Calculated properties

r2SCAN run on tetragonal BiN2U2 (I4/mmm, #139) finished: density = 12.12 g/cm³, energy above competing phases = -122 meV/atom, cohesive energy = 5.97 eV/atom, states at Fermi level = 0.58 per eV per atom
AMSET without the carriers' screening of phonons (r²SCAN's bands fitted to HSE06's, with spin-orbit coupling) run on tetragonal MgRb2SiTe4 (I-42m, #121) finished: share of polar phonons in the pure crystal's scattering of holes at 900 K = 93 %, ratio of the best axis's peak power factor with holes at 900 K by AMSET to the worst axis's at that doping = 1.3, peak power factor with holes at 900 K by AMSET along the best axis = 3.9 μW/(cm K²), conductivity with 10¹⁹ holes per cm³ at 900 K by AMSET = 3 S/cm, mobility with 10¹⁹ holes per cm³ at 900 K by AMSET = 2 cm²/(V s)
r²SCAN+rVV10 run on InGeSe3 (R-3) finished: magnetic moment = 0.00 μB per atom
HSE06, of the electrons alone, at long wavelengths run on orthorhombic La2O5Sr2 (Cmce, #64) finished: birefringence = 0.058, refractive index = 1.998
Meep, on r²SCAN run on Fe2Mo Laves phase (P63/mmc, #194) finished: wire-grid extinction ratio at 193 nm = 11.3 dB, wire-grid transmittance at 193 nm = 29 %
r2SCAN run on hexagonal CCaCsFO3 (P-62m, #189) finished: volume = 16.2 Å³ per atom; vs experiment: volume 16.19 Å³/atom (293 K, diffraction)
r2SCAN run on monoclinic CoLa4Sn(110) slab (C2/m, #12) finished: work function = 3.07 eV
r²SCAN, averaged at 300 K, over all directions run on monoclinic BaClN3 (P21/m, #11) finished: mean hole mass = 7.88 mₑ
r²SCAN+rVV10 run on trigonal PRbSe3 (P3121, #152) finished: lattice thermal conductivity in its best direction at 300 K by the Boltzmann equation in r2SCAN = 0.40 W/(m K)
r2SCAN run on rhombohedral Rh4Sc3Zn(01-18) slab (R-3m, #166) finished: work function = 4.06 eV
r²SCAN+rVV10 run on tetragonal AgBSe2(102) slab (I-42d, #122) finished: surface energy = 0.44 J/m²
r2SCAN run on orthorhombic Li4Pd3Sc (Immm, #71) finished: volume = 15.2 Å³ per atom
r2SCAN run on orthorhombic BNZr4 (Cmmm, #65) finished: volume = 17.4 Å³ per atom
PBEsol run on rhombohedral IrNi3Y2(01-12) slab (R-3m, #166), nonmagnetic calculation finished: work function = 3.55 eV
r²SCAN+rVV10 run on tetragonal In2PbSe (I-42d, #122) finished: magnetic moment = 0.00 μB per atom
r²SCAN+DMFT at 600 K with a fixed double counting, paramagnetic, from the conductivity under 0.5 eV run on FeAlSi (I4mm) finished: plasma energy of the conductivity under 0.5 eV by DMFT = 2.54 eV
r2SCAN run on CsHg2I5 (P21/m) finished: electronic permittivity by r2SCAN = 4.66
r2SCAN run on orthorhombic B4MnMo2W (Imm2, #44) finished: shear modulus = 206 GPa, Young's modulus = 502 GPa
r²SCAN+rVV10 run on hexagonal P3Sc7 (P63mc, #186) finished: mean ε2 of the transitions between bands from 800 to 2500 nm = 34.8, mean absorption of a small sphere in water from 700 to 1350 nm = 6.5 μm² per μm³, mean absorption of a small sphere in water from 400 to 700 nm = 20.2 μm² per μm³
r2SCAN run on hcp scandium finished: largest atomic moment = 0.45 μB, magnetisation = 0.32 T, size of the spin polarisation at Fermi level = 16 %, lead of parallel spins over the best other order = 14 meV per magnetic atom
r²SCAN, with HSE06's ε∞ run on orthorhombic Gd3O6Sc (Cmc21, #36) finished: static dielectric constant = 16.8
r2SCAN run on rhombohedral N2NbZr (R-3m, #166) finished: ratio of the second-greatest to the greatest of the three principal plasma energies = 1, share of sunlight that a flat surface absorbs = 17 %, transmittance of daylight through a film 10 nm thick = 37 %, plasmonic quality −ε1/ε2 at 633 nm = 2.47, reflectance at 633 nm = 86 %, contrast of the reflectance between polarisations at 633 nm = 5 points
AMSET without the carriers' screening of phonons (r²SCAN's bands fitted to HSE06's, with spin-orbit coupling) run on rhombohedral Ag3As2K2Rb (R-3m, #166) finished: share of polar phonons in the pure crystal's scattering of holes at 600 K = 95 %, ratio of the best axis's peak power factor with holes at 600 K by AMSET to the worst axis's at that doping = 2.9, peak power factor with holes at 600 K by AMSET along the best axis = 15.0 μW/(cm K²), conductivity with 10¹⁹ holes per cm³ at 600 K by AMSET = 11 S/cm, mobility with 10¹⁹ holes per cm³ at 600 K by AMSET = 7 cm²/(V s)
r²SCAN+rVV10 run on tetragonal CaO2Y2(001) slab (I4/mmm, #139) finished: surface energy = 0.77 J/m²
r2SCAN run on AgCd5 (Cm) finished: density = 9.13 g/cm³, energy above competing phases = 10 meV/atom, states at Fermi level = 0.21 per eV per atom
HSE06 run on zinc-blende beryllium selenide (F-43m, #216), temperature: 300 finished: lattice thermal conductivity in its best direction at 300 K by the Boltzmann equation in HSE06 = 109.45 W/(m K), mean lattice thermal conductivity with one isotope of each element at 300 K by the Boltzmann equation in HSE06 = 279.87 W/(m K), share of the heat-carrying phonons' scattering that is by four-phonon collisions at 300 K by the Boltzmann equation in HSE06 = 8.0 %, free path beyond which half of the heat is carried at 300 K by the Boltzmann equation in HSE06 = 138.4 nm, lattice thermal conductivity along a at 300 K by the Boltzmann equation in HSE06 = 109.45 W/(m K), lattice thermal conductivity along b at 300 K by the Boltzmann equation in HSE06 = 109.45 W/(m K)
a learned potential, at 300 K with vibrations, on a structure that the potential relaxed and DFT didn't run on tetragonal S4Sc5Si (I4/m, #87) finished: volume at 300 K with vibrations by a learned potential = 18.15 Å³ per atom
r2SCAN run on orthorhombic SbSc3Te2(010) slab (Immm, #71) finished: work function = 3.42 eV
HSE06 run on MgSn2O3 (Pnma) finished: calculated least direct gap = 2.03 eV
HSE06 run on orthorhombic Ca3H2Sn (Cmcm, #63) finished: calculated band gap = 0.55 eV
r2SCAN run on cubic AuCdIn (F-43m, #216) finished: magnetic moment = 0.00 μB per atom
r²SCAN's bands fitted to HSE06's (with spin-orbit coupling) run on α-germanium(II) selenide (Pnma, #62), temperature: 900, bands: hse06, doping: 20 finished: band gap of the bands used, in HSE06 with spin-orbit coupling, negative for an overlap = 1.36 eV